First-principles data

hybrid DFT (HSE06) predicts that MnSrO<sub>3</sub> in No. 221 has a calculated electronic band gap of 1.94 eV. In the lab, MnSrO3 (4H hexagonal perovskite, P63/mmc) shows a band gap of 2.5 eV (film, UV-Vis transmission).
DFT (r2SCAN) predicts that MgLi<sub>4</sub>N<sub>2</sub> in No. 12 has a net magnetization of 0.00 μB/atom.
DFT (r2SCAN) gives Nb<sub>14</sub>Sr<sub>5</sub>O<sub>28</sub> in No. 174 a formation enthalpy of -2.76 eV atom⁻¹.
DFT (r2SCAN) gives Ca<sub>6</sub>NaCsGe<sub>2</sub>As<sub>2</sub> in No. 10 a ρ of 2.86 g/cm³, a signed distance to the hull of all other phases (positive above) of 41 meV atom⁻¹ and a cohesion energy of 3.16 eV atom⁻¹.
r2SCAN+rVV10 predicts that SnIn<sub>10</sub>CdTe<sub>12</sub>Se<sub>6</sub> in No. 1 has an average volume per atom of 33.8 Å³/atom.
hybrid DFT (HSE06) predicts that BeNaN in No. 142 has a calculated electronic band gap of 2.39 eV.
r2SCAN+rVV10 predicts that MgLi<sub>2</sub>SiTe<sub>4</sub>(100) surface in No. 121 has a surface energy per unit area of 0.49 J m-2.
DFT (r2SCAN) predicts that Li12SiH16 in I-43m has a ρ of 0.81 g/cm³, a signed distance to the hull of all other phases (positive above) of 84 meV atom⁻¹ and a cohesion energy of 2.41 eV atom⁻¹.
DFT (r2SCAN) predicts that Ta<sub>8</sub>In<sub>5</sub>N<sub>10</sub> in No. 85 has an average volume per atom of 14.8 Å³/atom.
r2SCAN+rVV10 gives Cu<sub>3</sub>PO<sub>4</sub> in No. 164 a ρ of 5.36 g/cm³, a signed distance to the hull of all other phases (positive above) of 104 meV atom⁻¹ and a cohesion energy of 4.70 eV atom⁻¹.
DFT (r2SCAN) predicts that ScSiTe in P4/nmm has a ρ of 5.16 g/cm³, a cohesion energy of 4.44 eV atom⁻¹ and a DOS at the Fermi level of 0.464 per eV per atom.
DFT (r2SCAN) predicts that Nb<sub>4</sub>Mg<sub>3</sub>O<sub>12</sub>F<sub>2</sub>(010) surface in No. 15 has an ionisation energy of 8.28 eV.
DFT (r2SCAN) gives CuCsTe in No. 63 a ρ of 4.37 g/cm³, a signed distance to the hull of all other phases (positive above) of 106 meV atom⁻¹ and a cohesion energy of 2.92 eV atom⁻¹.
DFT (r2SCAN) gives Al<sub>2</sub>Fe<sub>3</sub>Si<sub>4</sub>(150) surface in No. 63 (spin-unpolarized) a work function Φ of 4.76 eV.
DFT (r2SCAN) gives H<sub>i</sub> in Mo<sub>3</sub>NbB<sub>5</sub> in No. 141 a binding energy of a single interstitial H atom of -1.20 eV, a lattice volume expansion due to a single hydrogen interstitial of 3.0 Å3 and a change in total magnetic moment of the cell on adding one H atom of 0.00 Bohr magnetons.
DFT (r2SCAN) gives TcMo<sub>3</sub>Sc<sub>17</sub>O<sub>35</sub>F in No. 1 a bulk modulus K of 179 GPa.
DFT (r2SCAN) predicts that the (331) surface of VMnCo2 in Fm-3m has a work function Φ of 4.08 eV.
DFT (r2SCAN) predicts that Al<sub>9</sub>ScRb<sub>2</sub>C<sub>2</sub>Se<sub>12</sub> in No. 115 has a bulk modulus K of 73 GPa.
hybrid DFT (HSE06) gives AlCuI<sub>4</sub> in No. 23 a formation enthalpy of -0.68 eV atom⁻¹.
DFT (r2SCAN) predicts that Sc<sub>4</sub>SiS<sub>2</sub> in No. 63 has a ρ of 3.35 g/cm³, a signed distance to the hull of all other phases (positive above) of 35 meV atom⁻¹, a cohesion energy of 5.30 eV atom⁻¹ and a DOS at the Fermi level of 0.66 per eV per atom.
DFT (r2SCAN) gives ThB<sub>2</sub>O<sub>5</sub> in No. 14 a net magnetization of 0.00 μB/atom.
DFT (PBEsol) predicts that PtGe<sub>3</sub>O<sub>8</sub>(001) surface in No. 12 (remark: may be polar) has a surface energy per unit area of 1.36 J m-2.
r2SCAN+rVV10 gives RbSbS<sub>3</sub> in No. 4 a shear modulus μ of 11 GPa and an elastic modulus (E) of 27 GPa.
r2SCAN+rVV10 gives Rb4Ag33Cl2 in P-3 a calculated electronic band gap of 0.00 eV.